compound; symmetry; case; theory; calculated E_gap [eV]; lab value
orthorhombic Nb1 Ni1; Pmma; [001] axis strained uniaxially by +2.4%; LDA; 0.00; -
MnV4Co2Pd; I4/mmm; -; PBEsol+DMFT; 0.00; -
orthorhombic I4 K2 Mg1; Cmmm; -; HSE06; 4.19; -
hexagonal Co3 Ta4; P6/mmm; -; PBEsol+SOC; 0.00; -
monoclinic Co3 Cu2 Nb4 Ni3; Pm; biaxial ε_∥ = -1.6%, (001) plane; HSE06; 0.00; -
monoclinic Mn1 Ni1 Pd6 S8; P2/m; [100] axis strained uniaxially by +0.5%; HSE06; 0.00; -
epsilon-FeSi; P213; at 4 GPa; GW (G₀W₀@PBE); 0.28; FeSi (cubic B20, P213) at ambient pressure: band gap 0.07 eV (single crystal, infrared reflectivity)
monoclinic Au8 In1 Sn2; C2/m; biaxial ε_∥ = -2.25%, (001) plane; HISS; 0.00; -